* HgTlInPbBr4 (Cm): r²SCAN volume 34.0 Å³ per atom
* Mo2CoNiGe2 (Pmc2_1): PBEsol volume 13.1 Å³ per atom
* Ti5Pd (Cmmm): MEAM (force field) volume 16.7 Å³ per atom
* U2Pd2Sn (P4/mbm): PBEsol volume 21.0 Å³ per atom
* Ta12Sn3Au (Fm-3): PBEsol volume 18.0 Å³ per atom
* PbCl2F (I4/mmm): HSE06 volume 32.6 Å³ per atom
* CrSeBr (chromium selenide bromide) (P3m1): rVV10 volume 23.6 Å³ per atom
* Cr5WOs2S8 (P1): PBEsol volume 13.7 Å³ per atom
* Ta6C5N (Amm2): r²SCAN volume 12.1 Å³ per atom
* Au6Ag2Ge (Cmmm): r2SCAN+SOC volume 17.8 Å³ per atom
* Hf2Ge (I4/mcm): PBEsol volume 18.8 Å³ per atom
* Ti2Cu3 (I4/mmm): EAM (force field) volume 14.2 Å³ per atom [measured: volume 13.77 Å³/atom (diffraction)]
* cubic dizirconium carbide (Fd-3m): r2SCAN+SOC volume 17.5 Å³ per atom
* W3SeS4Te (Cm): GFN1-xTB (tight binding) (remark: doubtful: it relaxed to a cell whose proportions differ from the given one's by over 8%) volume 17.7 Å³ per atom
* MgZnHfO4 (Cm): PBEsol volume 12.9 Å³ per atom
* ScZr3O (Pm-3m): MACE-MPA-0 (machine-learned potential) volume 18.8 Å³ per atom
* MnAl2Ge (Cmcm): PET-OMat-S (machine-learned potential) volume 14.8 Å³ per atom
* BaS6 (C2/c): PBEsol volume 25.6 Å³ per atom
* Ba2Sr2Au4As3P (C2): PET-MAD-S 1.6 (machine-learned potential) volume 25.9 Å³ per atom
* Ti3FeCo2 (P4/mmm): r²SCAN (remark: doubtful) volume 13.3 Å³ per atom
* ZrW2 (P6_3/mmc): EAM (force field) volume 18.5 Å³ per atom [measured: ZrW2 (Fd-3m): volume 18.36 Å³/atom (diffraction)]
* Ba2Sr2Zn (I4/mmm): r²SCAN volume 48.9 Å³ per atom
* Hf2Se3 (C2/c): PBEsol volume 21.5 Å³ per atom
* Li2NiO2 (P-3m1): HSE06 volume 8.3 Å³ per atom [measured: Li2NiO2 (Immm): volume 9.39 Å³/atom (diffraction)]
* Li3SbS4 (lithium thioantimonate) (Pmn2_1): PBEsol volume 21.5 Å³ per atom
* Pt3Pd (P6_3/mmc): r²SCAN volume 15.3 Å³ per atom
* EuCo2Si2 (I4/mmm): HSE06 volume 15.6 Å³ per atom
* Co3NiB4 (Cm): r²SCAN volume 7.7 Å³ per atom
* Ca4As2ClI (C2/m): PBEsol (remark: doubtful: it relaxed to a cell whose proportions differ from the given one's by over 8%) volume 27.7 Å³ per atom
* Hg2Zn3S4Se (I-4m2): Stillinger-Weber (force field) volume 22.5 Å³ per atom
* HfZrN (P3m1): r²SCAN volume 16.0 Å³ per atom
* Pd2AgSb (Fm-3m): PET-MAD-S 1.6 (machine-learned potential) volume 17.3 Å³ per atom